Simulation summary

Within r²SCAN, Hg4SeTe3 (space group Pm) (on the lattice of Cd4SeTe3) (remark: without LO-TO splitting) is found to have a highest optical phonon frequency at Γ of 162 cm-1.
SrPdZn3 (space group I4mm) was studied in GGA-PBEsol (remark: without LO-TO splitting), where its highest optical phonon frequency at Γ equals 191 cm-1.
Lu5InWO12 (space group P1) was studied in r²SCAN (remark: without LO-TO splitting), where its highest optical phonon frequency at Γ equals 818 cm-1.
Sc2CF2 (space group P-3m1) was studied in r2SCAN+D3(BJ) (remark: without LO-TO splitting), where its highest optical phonon frequency at Γ equals 664 cm-1.
the copper indium gallium sulfide Cu2InGaS4 (space group I-4) (applied [001]–[110] shear of +1.8%) was studied in r²SCAN (remark: without LO-TO splitting), where its highest optical phonon frequency at Γ equals 341 cm-1.
Within rVV10, Cu2TeBr6 (space group R-3) (+2.4% uniaxial strain along [1-100], other dimensions held) (remark: without LO-TO splitting) is found to have a highest optical phonon frequency at Γ of 193 cm-1.
the yttrium scandium aluminum nitride YSc5AlN7 (space group R3m) ([1-100] axis strained uniaxially by -2%) was studied in MACE-MPA-0 (machine-learned potential) (remark: without LO-TO splitting), where its highest optical phonon frequency at Γ equals 660 cm-1.
YAl2 (yttrium dialuminide) (space group P6/mmm) was studied in HSE (remark: without LO-TO splitting), where its highest optical phonon frequency at Γ equals 357 cm-1.
Within GGA-PBEsol, NbAsP (space group C2/m) (remark: without LO-TO splitting) is found to have a highest optical phonon frequency at Γ of 376 cm-1.
Within GGA-PBEsol, LuSeF (space group P63/mmc) (remark: without LO-TO splitting) is found to have a highest optical phonon frequency at Γ of 351 cm-1.
Within HSE, AlTi5 (space group P-6m2) (at 10 GPa) (remark: without LO-TO splitting) is found to have a highest optical phonon frequency at Γ of 372 cm-1.
Within GGA-PBEsol, CaMg2Se3 (space group Immm) (remark: without LO-TO splitting) is found to have a highest optical phonon frequency at Γ of 246 cm-1.
Sr3Zn3BiAs2H3 (space group R3) (pressurized to 10 GPa) was studied in PET-OMat-S (machine-learned potential) (remark: without LO-TO splitting), where its highest optical phonon frequency at Γ equals 1276 cm-1.
Ca2CO4 (space group Pnma) was studied in r2SCAN+D3(BJ) (remark: without LO-TO splitting), where its highest optical phonon frequency at Γ equals 1052 cm-1.
Within r²SCAN, RbMg4P2As (space group P4/mmm) ([100] axis strained uniaxially by +3.6%) (remark: without LO-TO splitting) is found to have a highest optical phonon frequency at Γ of 363 cm-1.
MoSi2-type FeAl2 (space group I4/mmm) was studied in r²SCAN (remark: without LO-TO splitting), where its highest optical phonon frequency at Γ equals 486 cm-1.
When unstrained WSe2 (P63/mmc) is measured, the highest zone-centre phonon is 310 cm⁻¹ (resonant Raman scattering). Within GFN1-xTB (tight binding), 2H-WSe2 (space group P63/mmc) (+3% shear strain between [11-20] and [0001]) (remark: doubtful: it relaxed to a cell whose proportions differ from the given one's by over 8%; without LO-TO splitting) is found to have a highest optical phonon frequency at Γ of 311 cm-1.
Within r²SCAN, MgGePAs (space group I212121) (remark: without LO-TO splitting) is found to have a highest optical phonon frequency at Γ of 366 cm-1.
Within r²SCAN, Zr2AuCu (space group Cmmm) (remark: without LO-TO splitting) is found to have a highest optical phonon frequency at Γ of 229 cm-1.
Ca2CuO2F2 (space group I4/mmm) was studied in SevenNet-l3i5 (machine-learned potential) (remark: without LO-TO splitting), where its highest optical phonon frequency at Γ equals 633 cm-1.
the lithium mercury bromide LiHgBr3 (space group C2/m) was studied in rVV10 (remark: without LO-TO splitting), where its highest optical phonon frequency at Γ equals 271 cm-1.
Within B3LYP, Ca3SeC3 (space group P-6m2) (remark: without LO-TO splitting) is found to have a highest optical phonon frequency at Γ of 1739 cm-1.
the hafnium gallium antimonide Hf2GaSb3 (space group P-4m2) (pressurized to 1.5 GPa) was studied in HSE (remark: without LO-TO splitting), where its highest optical phonon frequency at Γ equals 205 cm-1.
Within HSE, Mg2Cd3SeTe4 (space group R3m) (+1.6% isotropic strain within the (10-10) plane) (remark: without LO-TO splitting) is found to have a highest optical phonon frequency at Γ of 293 cm-1.
Within PBEsol+U, CuBTeSe (space group Cc) (remark: without LO-TO splitting) is found to have a highest optical phonon frequency at Γ of 565 cm-1.
the titanium niobium oxide TiNbO4 (space group I-4m2) ([001] axis strained uniaxially by -2%) was studied in GGA-PBEsol (remark: without LO-TO splitting), where its highest optical phonon frequency at Γ equals 591 cm-1.
CrB (chromium monoboride) (space group Cmcm) (applied [001]–[010] shear of +0.75%) was studied in CHGNet 0.3.0 (machine-learned potential) (remark: without LO-TO splitting), where its highest optical phonon frequency at Γ equals 519 cm-1.
As measured, S (Fddd) at ambient pressure has a highest zone-centre phonon of 477 cm⁻¹ (the highest of the modes with A_g symmetry, below 20 K, by vibrational spectroscopy). S (sulphur) (space group Cmme) (pressurized to 8 GPa) was studied in HSE06+D3 (remark: without LO-TO splitting), where its highest optical phonon frequency at Γ equals 797 cm-1.
Within GGA-PBEsol, the strontium sodium fluoride SrNa6F8 (space group R-3) (at the lattice parameters of SrAg6F8) (remark: doubtful: it relaxed to a cell whose proportions differ from the given one's by over 8%; without LO-TO splitting) is found to have a highest optical phonon frequency at Γ of 351 cm-1.
Within GGA-PBEsol, the Nb-Zn-Ga compound Nb2ZnGa5 (space group Cmmm) (at the lattice parameters of Hf2ZnGa5) (remark: without LO-TO splitting) is found to have a highest optical phonon frequency at Γ of 234 cm-1.
In the lab, Sc2O3 (Ia-3) shows a highest zone-centre phonon of 669 cm⁻¹ (powder, Raman). Within r²SCAN, Sc2O3 (scandium(III) oxide) (space group R-3) (remark: without LO-TO splitting) is found to have a highest optical phonon frequency at Γ of 655 cm-1.
the calcium scandium oxide Ca2Sc2O5 (space group C2/m) was studied in r²SCAN (remark: without LO-TO splitting), where its highest optical phonon frequency at Γ equals 591 cm-1.